1. (10-10) rhombohedral barium zirconate surface in R-3c, #167, 5.1 Å film: HSE theoretical lowest direct bandgap 4.210 eV; vs experimental value: bulk BaZrO3 (cubic perovskite, Pm-3m): smallest direct gap = 4.89 eV (UV-visible transmittance)
2. hexagonal Zr2CoGa3 in P63/mmc, #194: MACE-MPA-0 (machine-learned potential) ΔEf -0.5 eV atom⁻¹
3. (001) tetragonal PtAg8 surface in I4/mmm, #139, 4.0 Å film: SOGGA theoretical energy gap 0.0 eV
4. (010) monoclinic TlHfS2F surface in P21/m, #11, 5.5 Å film: r²SCAN+SOC EA 4.2 eV
5. La4As3Se in P2/c, neutral As vacancy (site 2 of 3), 32-atom cell: HISS electronic DOS in a window of about ±0.4 eV centered on the Fermi energy 0.273 states/eV per atom
6. tetragonal Ni8Ge in I4/mmm, #139, copper replacing nickel (Cu_Ni) (next to 1 Ge and 11 Ni), 1 in 24: r²SCAN+rVV10 (remark: doubtful: it includes the strain energy of another functional's geometry) energy of substitution 0.2 eV
7. triclinic ZnMnSiO5 in P-1, #2, neutral silicon-site vacancy (V_Si), 32-atom cell: r²SCAN (remark: not the ground state; doubtful) theoretical largest spacing between adjacent energy levels near the Fermi level 0.640 eV, theoretical E_LUMO − E_HOMO 0.092 eV
8. tetragonal Cd6SSe2Te3 in P-4m2, #115, neutral selenium-site vacancy (V_Se), 24-atom cell, from the pure elements: r²SCAN formation enthalpy 2.7 eV
9. monoclinic ScPtIn2 in C2/m, #12, neutral oxygen interstitial (O_i), 32-atom cell: WC electronic DOS in a window of about ±0.4 eV centered on the Fermi energy 0.459 states/eV per atom
10. monoclinic lithium yttrium tungstate in P2/c, #13: PBE0 theoretical largest spacing between adjacent energy levels near the Fermi level 5.855 eV, theoretical E_LUMO − E_HOMO 5.855 eV
11. (100) orthorhombic RbO4Br surface in Pnma, #62, 9.4 Å film: PBEsol+D3(BJ) valence band maximum below the vacuum level 7.0 eV
12. (100) tetragonal BaIrPdIn2 surface in P4/nmm, #129, 9.3 Å film: r²SCAN+SOC work function Φ 3.6 eV
13. monoclinic Ti6C3O2 in C2/m, #12: HSE ΔEf -1.7 eV atom⁻¹
14. hexagonal NiZn2Al6 in P-62m, #189: GGA-PBEsol theoretical energy gap 0.0 eV
15. Cs2MoOBr5 in I4mm, F substituting for O, 1 in 4: r²SCAN unit cell dimension a 7.647 Å, unit-cell parameter c 10.70 Å, mean separation between the doped site and its nearest neighbour (NN) 1.921 Å, ΔV/V (per-atom volumes) 0.065 %
16. monoclinic ordered Hf0.4Zr0.6C in C2/m, #12: r²SCAN electronic DOS in a window of about ±0.4 eV centered on the Fermi energy 0.132 states/eV per atom